DFT results

formula & symmetry & case & measured & method & remark & calculated bandgap [eV] \\
\hline
orthorhombic Ag$_2$BaSiTe$_4$ & I222, no. 23 & - & - & DFT-HSE06 & - & 0.18 \\
rhombohedral RbHS (rubidium bisulfide) & R3m, no. 160 & - & - & DFT-r2SCAN & - & 3.66 \\
HfRe & Pm-3m & - & - & DFT-r2SCAN & - & 0.00 \\
VO2(ClO2) & C2 & - & - & DFT-r2SCAN & - & 1.28 \\
SbBr3 & R-3 & - & - & HSE06+D3 & - & 3.40 \\
cotunnite-type calcium dichloride & Pnma, no. 62 & - & CaCl2 (Pnnm): band gap 10.5 eV (single crystal, XPS and quantum yield) & DFT-HSE06 & - & 6.69 \\
smithsonite (ZnCO3) & R-3c & - & - & DFT-HSE06 & - & 5.80 \\
tetragonal BGaHgSe$_4$ & I-4, no. 82 & start: r²SCAN & - & GW (G0W0@r²SCAN) & - & 2.23 \\
orthorhombic Ba$_2$O$_3$Pd & Immm, no. 71 & - & - & DFT-HSE06 & - & 1.68 \\
tetragonal LiOH (anhydrous lithium hydroxide) & P4/nmm, no. 129 & - & - & DD-r²SCANH & - & 8.94 \\
rhombohedral B$_2$HgO$_6$Sn & R-3, no. 148 & - & - & DFT-HSE06 & - & 3.50 \\
hexagonal O$_3$STl$_3$V & P6$_3$, no. 173 & - & - & DFT-r2SCAN & - & 2.80 \\
PtGeTe & Pca21 & - & - & DFT-HSE06 & - & 0.33 \\
NaAuS & Cmcm & - & - & DD-r²SCANH with spin-orbit coupling & - & 3.41 \\
orthorhombic Ba$_2$Se$_3$Zn & Pnma, no. 62 & - & - & DD-RSH-CAM with spin-orbit coupling & - & 2.97 \\
orthorhombic B$_2$CoGa$_2$Mo$_2$ & Cmmm, no. 65 & - & - & DFT-r2SCAN & - & 0.00 \\
rhombohedral NaSe$_2$Sm & R3m, no. 160 & - & - & r²SCAN+rVV10 & 4f levels left out & 2.12 \\
orthorhombic Nb$_2$O$_{10}$Sr$_3$Ti & Cmcm, no. 63 & - & - & DFT-HSE06 & - & 2.95 \\
orthorhombic CuPbS$_3$Sc & Cmcm, no. 63 & - & - & DD-r²SCANH with spin-orbit coupling & - & 1.69 \\
tetragonal FMnSbSr & P4/nmm, no. 129 & - & - & DFT-HSE06 & - & 1.46 \\
monoclinic AuCsSe$_3$ & C2/c, no. 15 & - & - & DFT-HSE06 & - & 1.75 \\
monoclinic GeF$_2$·H$_2$O & P2$_1$, no. 4 & - & - & DFT-HSE06 & - & 5.60 \\
WSb2O6 & Pc & - & WSb2O6 (P-1): band gap 2.38 eV (nanostructure, UV-vis absorption edge of a suspension) & G0W0 with spin-orbit coupling & - & 3.40 \\
orthorhombic Bi$_2$Na$_3$Y & Pmn2$_1$, no. 31 & - & - & DFT-HSE06 & - & 1.06 \\